Computed values

In4Ga3As7 in Cm, Hg substituting for In (site 3 of 4), 1 in 12; GGA-PBEsol (remark: doubtful); substitutional energy: 0.99 eV
tetragonal SnY$_{5}$S$_{4}$ in I4/m, Se atom occupying a S lattice site, 1 out of 12; HSE; density of states within about 0.4 eV of the Fermi energy: 0.337 states/eV per atom
rhombohedral Al$_{3}$CuNi(11$\bar{2}$0) surface in R3m, 6.9 Å thick; mBEEF; electron work function: 4.45 eV
tetragonal VHf$_{2}$Ge$_{2}$ in P4/mbm; r²SCAN; density of states within about 0.4 eV of the Fermi energy: 0.550 states/eV per atom
monoclinic Ga$_{3}$In$_{5}$TeSe$_{7}$ in Pm, neutral Se-on-Ga antisite (site 3 of 3), 32-atom simulation cell, with respect to the elemental phases; r2SCAN+D3(BJ); E$_{form}$: 2.20 eV
monoclinic ordered SiS$_{1.5}$Se$_{0.5}$ in Cm, Cl atom occupying a S lattice site (site 2 of 3), 1 out of 24; r2SCAN+D3(BJ); net spin magnetisation per cell: 1 μB; largest atomic spin magnetic moment: 0.151 μB
hexagonal Ni$_{6}$Co$_{6}$FeMn in P$\bar{6}$; GGA-PBEsol; magnetic moment: 1.34 μ_B/atom
tetragonal ScCaSe$_{2}$(100) surface in P4/nmm, 9.9 Å thick; r2SCAN+rVV10; electron work function: 2.77 eV
trigonal Pt$_{2}$Si in P31m, Sb atom occupying a Pt lattice site (11-fold site), 1 out of 18; r²SCAN; density of states within about 0.4 eV of the Fermi energy: 0.202 states/eV per atom
tetragonal ordered Ta$_{0.5}$Nb$_{0.5}$W$_{3}$ in P4/mmm; r2SCAN+SOC; density of states within about 0.4 eV of the Fermi energy: 0.376 states/eV per atom
cubic CrMo$_{2}$W in F$\bar{4}$3m; SCAN+rVV10 (remark: doubtful: the moment doesn't fit the electron count, so bands are partly filled on this k-mesh); largest atomic spin magnetic moment: 0.757 μB
cubic In$_{2}$Zn in Fm$\bar{3}$m, Tl atom occupying an In lattice site, 1 out of 16; r²SCAN; a: 6.558 Å; mean dopant-site bond length (CN = 4): 2.877 Å; ΔV/V (per-atom volumes): 0.734 %
orthorhombic Zn$_{6}$TiZr$_{5}$(010) surface in Cmmm, 6.9 Å thick; HSE; computed E$_{gap}$: 0.00 eV
orthorhombic LaSO in Cmce; r2SCAN+D4; computed E$_{gap}$: 1.87 eV [measured: band gap = 2.56 eV (powder, diffuse reflectance)]
cubic Co$_{4}$YMg in F$\bar{4}$3m; r²SCAN; average volume per atom: 14.4 Å³/atom
hexagonal Au$_{2}$Nb in P6/mmm, Cd atom occupying a Nb lattice site, 1 out of 9; r²SCAN; density of states within about 0.4 eV of the Fermi energy: 0.395 states/eV per atom